{"formula": "corundum-type indium sesquioxide", "sg": "R-3c", "xc": "PBE", "energy relative to the Pbcn phase [meV/atom]": -19.69}
{"formula": "LiNbO3-type ZnSnO3", "sg": "R3c", "xc": "HSE06@PBE", "calculated E_g [eV]": 3.06, "experimental value": "band gap 3.4 eV"}
{"formula": "AuCuSn8", "sg": "C222", "case": "ε = +2% along [100], all other strain components zero", "xc": "MACE-MPA-0 (machine-learned potential)", "energy relative to the unstrained structure [meV/atom]": 2.096, "uniaxial stress σ (positive in tension) [GPa]": 1.287}
{"formula": "HfV2MoN4", "sg": "P2/m", "xc": "SevenNet-l3i5 (machine-learned potential)", "lowest ω_opt(Γ) (< 0 if imaginary) [1/cm]": -161.0}
{"formula": "Al12P6BiSb4As", "sg": "Cm", "xc": "PBEsol", "ΔE_f [eV per atom]": -0.27}
{"formula": "Cs2InBiBrCl5", "sg": "I4mm", "case": "-2.25% axial strain in the [001] direction", "xc": "PBE0@PBE", "calculated direct gap E_g,dir [eV]": 2.391}
{"formula": "hafnium zirconate (HfZrO4)", "sg": "Pmmn", "xc": "PBE", "longest Zr bond length in the first coordination shell [Å]": 2.077}
{"formula": "NaZnP", "sg": "P4/nmm", "case": "-1.5% axial strain in the [001] direction", "xc": "PBEsol", "mean strain normal to the load axis [%]": 0.289}
{"formula": "ScAlN2", "sg": "R-3m", "xc": "PBEsol", "lowest ω_opt(Γ) (< 0 if imaginary) [1/cm]": 217.2}
{"formula": "wurtzite copper monochloride", "xc": "r²SCAN", "volume [Å³ per atom]": 19.2, "experimental value": "volume 21.25 Å³/atom (diffraction)"}
{"formula": "Sn2ScTaO6", "sg": "Fm-3m", "case": "with the lattice vectors of Sn2FeTaO6", "xc": "PBEsol", "average nearest-neighbor distance [Å]": 2.128, "average distance from the Sc site to its 6 nearest neighbors [Å]": 2.018}
{"formula": "AuAgIn8", "sg": "C222", "xc": "WC", "remark": "doubtful: the k-mesh, or the interpolation on it, may be too coarse", "DOS near E_F (about ±0.2 eV) [states/eV per atom]": 0.403}
{"formula": "Tl4O3", "case": "ultrathin sheet, -2% equibiaxial in-plane strain", "xc": "vdW-DF-cx", "calculated direct gap E_g,dir [eV]": 1.334}
{"formula": "TaTe2", "sg": "R-3m", "case": "-3% uniaxial strain along [11-20]", "xc": "PBE+D3(BJ)", "volume [Å³ per atom]": 25.4, "experimental value": "unstrained TaTe2 (C2/m): volume 26.32 Å³/atom (diffraction)"}
{"formula": "ScGa2AlO6", "sg": "R3", "case": "+2.4% axial strain in the [0001] direction", "xc": "GW (G0W0 from PBEsol)", "calculated direct gap E_g,dir [eV]": 6.123}
{"formula": "CsCl-type lithium auride", "sg": "Pm-3m", "case": "+4.5% shear, axes [001] and [110]", "xc": "CHGNet 0.3.0 (machine-learned potential)", "energy relative to the unstrained structure [meV/atom]": 1.829, "shear stress σ_s [GPa]": 0.881}
{"formula": "Ca3Zn4P4", "sg": "Immm", "xc": "PBEsol", "volume [Å³ per atom]": 18.2}
{"formula": "NbWReS6", "case": "ultrathin sheet, uniaxial ΔL/L_0 = -0.5% along the in-plane direction orthogonal to a shortest lattice vector", "xc": "LDA", "ionization energy [eV]": 5.98}
{"formula": "trigonal antimony(III) iodide", "case": "(0001) plane strained biaxially by +0.5%", "xc": "rev-vdW-DF2", "calculated direct gap E_g,dir [eV]": 1.970, "experimental value": "unstrained SbI3 (R-3): band gap 2.2 eV"}
{"formula": "InSe", "sg": "F-43m", "xc": "LDA", "DOS near E_F (about ±0.2 eV) [states/eV per atom]": 0.593, "Fermi velocity averaged over the Fermi surface [10⁵ m/s]": 4.817}
{"formula": "BiSc6AlN8", "sg": "Pmm2", "xc": "MACE-MPA-0 (machine-learned potential)", "remark": "without LO-TO splitting", "highest Γ-point phonon frequency [1/cm]": 628}
{"formula": "Fe3CoPd4Ni4", "sg": "Pmm2", "case": "(001) plane strained biaxially by +0.8%", "xc": "MACE-MPA-0 (machine-learned potential)", "energy relative to the unstrained structure [meV/atom]": 1.226, "mean in-plane stress σ_∥ (positive = tensile) [GPa]": 1.867}
{"formula": "AlVSe4", "sg": "I-4", "xc": "PET-OMAD-S+D3(BJ) (machine-learned potential)", "volume [Å³ per atom]": 23.3}
{"formula": "bcc columbium", "xc": "AM05", "DOS near E_F (about ±0.2 eV) [states/eV per atom]": 1.485, "Fermi velocity averaged over the Fermi surface [10⁵ m/s]": 5.710, "direction-averaged ω_p [eV]": 9.413, "bulk resistivity × MFP, directional mean [10⁻¹⁶ Ω m²]": 3.847, "experimental value": "plasma energy 7.91 eV (from infrared Drude fit, optical), product of resistivity and mean free path 3.7 10⁻¹⁶ Ω m² (the empirical constant of Goodman and Kuhn)"}
{"formula": "CsWN2F", "sg": "P4/mmm", "xc": "PBEsol", "ΔE_f [eV per atom]": -0.71}
{"formula": "CdI2-type iron dibromide", "case": "+0.5% axial strain in the [11-20] direction", "xc": "rev-vdW-DF2", "mean strain normal to the load axis [%]": -0.111}
{"formula": "MoTaN2", "sg": "P63/mmc", "xc": "r²SCAN", "ρ [g/cc]": 12.17, "average nearest-neighbor distance [Å]": 2.183, "unit cell dimension a [Å]": 2.875, "unit-cell edge length c [Å]": 11.62, "average distance from the Ta site to its 6 nearest neighbors [Å]": 2.254}
{"formula": "Co2PCl", "sg": "R3m", "xc": "rev-vdW-DF2", "ΔE_f [eV per atom]": -0.18}
{"formula": "RbO3Br", "sg": "R3m", "case": "with the lattice vectors of CsO3Br", "xc": "GW (G0W0 from PBE)", "calculated E_g [eV]": 6.74}
{"formula": "Ru4SiGe", "sg": "P-6m2", "xc": "PBE", "volume [Å³ per atom]": 13.8}
{"formula": "WSSe", "sg": "R3m", "case": "+1.5% biaxial (0001) strain at constant perpendicular cell length", "xc": "PBE0@PBE", "calculated E_g [eV]": 1.92, "experimental value": "WSSe (R3m): optical gap 1.84 eV (film, 1 layer, photoluminescence band centre)"}
{"formula": "VB2C2", "sg": "Pbam", "xc": "PBE", "volume [Å³ per atom]": 7.9}